DFT results

Within revTPSS, Th<sub>3</sub>Si<sub>2</sub> (P4/mbm) is found to have a lattice constant a of 7.788 Å and a lattice constant c of 4.123 Å. In the lab, Th3Si2 (P4/mbm) shows a = 7.835, c = 4.154 Å (tetragonal).
Within PBEsol, AgAlTe2 (I-42d) is found to have a lattice constant a of 6.290 Å and a lattice constant c of 12.104 Å. When AgAlTe2 (I-42d) is measured, a = 6.309, c = 11.85 Å (chalcopyrite, 298 K).
Within LAK, rock-salt TaC (Fm-3m) is found to have a lattice constant a of 4.484 Å. As measured, it has a = 4.456 Å.
Eu<sub>2</sub>O<sub>6</sub>S (C2/c) was studied in r2SCAN, where its lattice constant a equals 13.846 Å, its lattice constant b equals 4.181 Å, its lattice constant c equals 8.109 Å and its cell angle β equals 107.41 degrees.
orthorhombic GaLiSe<sub>2</sub> was studied in RPBE, where its lattice constant a equals 7.052 Å, its lattice constant b equals 8.468 Å and its lattice constant c equals 6.750 Å. When it is measured, a = 6.832, b = 8.237, c = 6.535 Å (diffraction, on the paper's own axes).
Rh<sub>3</sub>Ce (Pm-3m) was studied in r2SCAN-L, where its lattice constant a equals 4.065 Å. Measurements on it find a = 4.023 Å (Cu3Au type).
Sb5O7I (P21/c) was studied in BLYP (remark: it relaxed far from the starting structure), where its lattice constant a equals 7.356 Å, its lattice constant b equals 14.533 Å, its lattice constant c equals 14.449 Å and its cell angle β equals 122.25 degrees.
Within rVV10, trigonal ZrLi<sub>2</sub>F<sub>6</sub> is found to have a lattice constant a of 4.987 Å and a lattice constant c of 4.674 Å. Experiment gives it a = 4.97, c = 4.66 Å.
Within HSEsol, orthorhombic AlSmO<sub>3</sub> is found to have a lattice constant a of 5.254 Å, a lattice constant b of 7.405 Å and a lattice constant c of 5.239 Å. In experiments on it, a = 5.29, b = 7.474, c = 5.291 Å (diffraction, on the paper's own axes).
AuHf<sub>2</sub> (I4/mmm) was studied in PBE0, where its lattice constant a equals 3.239 Å and its lattice constant c equals 11.741 Å. Measurements on it find a = 3.231, c = 11.606 Å (C11b).
Within PBE+D3, SnTiNi<sub>2</sub> (Fm-3m) is found to have a lattice constant a of 6.047 Å. When it is measured, a = 6.09 Å.
Within r2SCAN+rVV10, tetragonal BiOBr (P4/nmm) is found to have a lattice constant a of 3.919 Å and a lattice constant c of 8.161 Å. Experimentally, it has a = 3.92, c = 8.09 Å (PbFCl type).
Within optB86b-vdW, monazite-type CrSrO<sub>4</sub> is found to have a lattice constant a of 6.727 Å, a lattice constant b of 7.390 Å, a lattice constant c of 8.596 Å and a cell angle β of 126.71 degrees. Experiment gives it a = 7.065, b = 7.376, c = 6.741 Å (monazite-type, P21/n setting, powder XRD, on the paper's own axes).
Within r2SCAN0, B<sub>2</sub>S<sub>3</sub>-I is found to have a lattice constant a of 4.166 Å, a lattice constant b of 10.790 Å, a lattice constant c of 18.991 Å and a cell angle β of 96.20 degrees.
Within r2SCANh, AuLa (Pnma) is found to have a lattice constant a of 7.702 Å, a lattice constant b of 4.926 Å and a lattice constant c of 5.835 Å. Experimentally, it has a = 7.605 Å (single crystal, 295 K, single-crystal X-ray diffraction, on the paper's own axes).
RbOs2O6 (Fd-3m) was studied in r2SCAN, where its lattice constant a equals 10.120 Å. As measured, it has a = 10.12 Å (beta-pyrochlore).